At the GGA-PBEsol level, BeCdTe3Zn [P3m1, #156] shows a ρ_calc of 5.642 g/cm³, a mean NN distance of 2.562 Å, a lattice parameter along the a axis of 4.270 Å, a c of 10.62 Å and a mean Be-site bond distance (CN = 4) of 2.527 Å.
At the GW (G0W0@PBE) level, LaO3Sc [P-6m2, #187] (keeping the LaYO3 lattice) shows a calculated min. direct gap of 3.333 eV. Measurements on unstrained LaO3Sc (Pnma) find a band gap of 6.0 eV (onset of optical conductivity).
According to GGA-PBEsol, BIn3P4 [P-43m, #215] has a K_0 of 82 GPa.
According to GGA-PBEsol, Al2GaN4Sc [P4mm, #99] has a K_0 of 230 GPa.
According to GFN1-xTB (tight binding), graphite (C) [P63/mmc] (-1.5% uniaxial strain along [11-20]) has an energy difference ΔE with respect to the unstrained lattice of 6.461 meV atom⁻¹ and a uniaxial normal stress (compression negative) of -16.41 GPa.
At the GGA-PBE level, L12 Ag3Mg (biaxially strained by -1.6% in the (001) plane) (remark: doubtful) shows an energy difference ΔE with respect to the unstrained lattice of 1.906 meV atom⁻¹.
At the AM05 level, N2NbV [P-6m2, #187] shows a V/N of 9.5 A^3/atom.
According to MACE-MPA-0 (machine-learned potential), In3Pt2 [P-3m1, #164] has a V/N of 20.7 A^3/atom.
According to r²SCAN, MoH2 [Fm-3m] has a Poisson's ratio ν_H in the Hill approximation of 0.306, a polycrystalline longitudinal sound velocity of 6.750 km s⁻¹, a v_t (polycrystal) of 3.567 km s⁻¹ and a Debye temperature derived from elastic moduli of 618.4 K.
According to GGA-PBEsol, ordered Na0.5Li1.5S [Pn-3m, #224] (remark: doubtful) has a macroscopic Grüneisen parameter at room temperature of 1.384.
According to PET-OMat-S+D3(BJ) (machine-learned potential), N2ScY [R3m, #160] has a V/N of 16.1 A^3/atom.
At the GGA-PBEsol level, Na2O [Fm-3m] (-1% uniaxial strain along [001]) shows an energy difference ΔE with respect to the unstrained lattice of 0.465 meV atom⁻¹ and a uniaxial normal stress (compression negative) of -1.020 GPa.
At the r²SCAN level, B2 AgCd ([111] axis strained uniaxially by -2.4%) shows a V/N of 18.5 A^3/atom. In the lab, unstrained AgCd (Pm-3m) shows a volume of 18.46 Å³/atom (diffraction).
At the GGA-PBEsol level, face-centered cubic Ba shows a K_0 of 8 GPa. Experimentally, Ba (Im-3m) has a bulk modulus of 9.3 GPa (quoted experiment).
At the PBEsol+D3 level, cubic K3Sb [Fm-3m, #225] shows a calculated electronic band gap of 0.90 eV. Experimentally, K3Sb (Fm-3m) has a band gap of 1.4 eV (cubic, p-type).
According to PET-OMAD-S (machine-learned potential), A-La2O3 (remark: doubtful: it relaxed to a cell whose proportions differ from the given one's by over 8%) has a min. optical phonon freq. at Γ (imag. as negative) of 116.2 cm^-1.